Computed values

With AM05, we obtain for the (11-20) surface of AgCrTe2 (P-3m1) (4.2 Å film) an E_vac − EF of 4.7 eV. With DFT (PBE), we obtain for the (001) surface plane of RuNiGe2 (P21/m) (film thickness 6.3 Å) an E_vac − EF of 4.6 eV. With DFT (LDA), we obtain for the (111) surface plane of Sr2CoH6 (Fm-3m) (film thickness 4.3 Å) an E_vac − EF of 1.1 eV. Calculations on the (010) surface plane of IrPtGeSi (Pmc21) (film thickness 18.2 Å) with DFT (PBEsol) yield an E_vac − EF of 4.9 eV. Calculations on the (10-10) surface plane of AgPd2AuSn2 (P-3m1) (film thickness 8.0 Å) with DFT (PBEsol) (remark: doubtful: the cells may differ in a second way, such as a distortion that only some of them made, so their differences needn't come from the stated change) yield an E_vac − EF of 4.6 eV. With DFT (PBE), we obtain for the (11-20) surface plane of WC-type TaN (film thickness 8.9 Å) an E_vac − EF of 4.4 eV. Experiment gives TaN (phase not stated) a work function of 4.3 eV (film, approximate, gate metal). With AM05, we obtain for the (010) surface plane of CoNiGeSi (Pmc21) (film thickness 17.7 Å) an E_vac − EF of 4.0 eV. With PW91, we obtain for the (100) surface plane of Pt4Pd (C2/m) (film thickness 8.0 Å) an E_vac − EF of 5.4 eV. Calculations on the (001) surface plane of FeGa3 (P42/mnm) (film thickness 16.5 Å) with revPBE (remark: doubtful) yield an E_vac − EF of 4.4 eV. Calculations on the (100) surface plane of VMoNi4 (C2/m) (film thickness 8.4 Å) with DFT (PBEsol) yield an E_vac − EF of 5.0 eV. Calculations on a (010)-oriented film of MgAl5 (≈7-Å-thick layer, film plane {110} in the underlying cubic frame) with PBE+D4 yield an E_vac − EF of 3.9 eV. With DFT (PBEsol), we obtain for the (100) surface plane of W2MoGe2Si4 (Fmm2) (film thickness 9.2 Å) an E_vac − EF of 4.5 eV. With DFT (PBEsol), we obtain for the (001) surface of Nb5Sb4 (I4/m) (7.1 Å film) an E_vac − EF of 4.4 eV. Calculations on the (111) surface plane of CoPd3 (Pm-3m) (film thickness 4.5 Å) with r2SCAN+rVV10 yield an E_vac − EF of 5.1 eV. Calculations on the (0001) surface of hcp Pd (P63/mmc) (11.4 Å film) with DFT (LDA) yield an E_vac − EF of 5.8 eV. In experiments on Pd (fcc (A1), Fm-3m), the work function is 4.99 eV. With DFT (PBEsol), we obtain for the (0001) surface plane of trigonal Te (film thickness 15.9 Å) an E_vac − EF of 4.5 eV. Measurements on Te (P3121) find a work function of 4.73 eV (thermal work function). With DFT (PBE), we obtain for the (110) surface plane of NbAs2 (C2/m) (film thickness 6.2 Å) an E_vac − EF of 5.0 eV. Calculations on the (10-10) surface plane of Ti3CN2 (P-3m1) (film thickness 5.2 Å) with DFT (PBE) yield an E_vac − EF of 3.8 eV. Calculations on a two-dimensional crystal of MoReS4 (Pmma) (N = 2 layers) with DFT (r2SCAN) yield an E_vac − EF of 4.6 eV. Calculations on the (100) surface plane of HfCoNiSi2 (I-4m2) (film thickness 7.5 Å) with DFT (PBE) yield an E_vac − EF of 4.5 eV. With LAK, we obtain for a Sn-on-Bi substitution in a sheet of MnBi2Te4 (25% Sn substitution) (remark: doubtful) an E_vac − EF of 4.8 eV. With vdW-DF2, we obtain for the (10-10) surface of Pt2Si (P-62m) (16.9 Å film) an E_vac − EF of 5.1 eV. When Pt2Si (I4/mmm) is measured, the work function is 5.6 eV (approximate mid-value of reported values). With DFT (LDA), we obtain for the (11-20) surface plane of Sr2N (R-3m) (film thickness 9.5 Å) an E_vac − EF of 2.4 eV. With DFT (PBEsol), we obtain for the (001) surface of NbAl12 (Im-3) (11.4 Å film) an E_vac − EF of 4.2 eV. With DFT (PBEsol), we obtain for the (010) surface plane of PtPdGeSi (Pmc21) (film thickness 6.1 Å) an E_vac − EF of 4.4 eV. Calculations on the (010) surface plane of GeSiAs2O (Cc) (film thickness 9.5 Å) with DFT (PBEsol) yield an E_vac − EF of 5.1 eV. Calculations on the (100) surface of Nb3CN2 (C2/m) (9.4 Å film) with DFT (PBEsol) yield an E_vac − EF of 3.9 eV. With DFT (PBEsol), we obtain for a (110)-oriented film of FePt (t_film ≈ 11 Å, surface ∥ parent {100}_cubic, outermost Fe → Ni) an E_vac − EF of 5.2 eV. With r2SCAN+D3(BJ), we obtain for a two-dimensional crystal of 3R-TaS2 (N = 4 layers) an E_vac − EF of 6.1 eV. As measured, TaS2 (P63/mmc) has a work function of 5.6 eV. With DFT (PBE), we obtain for the (110) surface plane of Fe2CoCu (Pmmm) (film thickness 8.3 Å) an E_vac − EF of 4.8 eV. With DFT (PBE), we obtain for the (001) surface of Ta2NbGe4Si2 (C222) (13.4 Å film) an E_vac − EF of 4.3 eV. With DFT (PBE), we obtain for the (110) surface plane of rock-salt HfC (film thickness 6.6 Å) an E_vac − EF of 3.3 eV. As measured, HfC (Fm-3m) has a work function of 3.47 eV (298 K).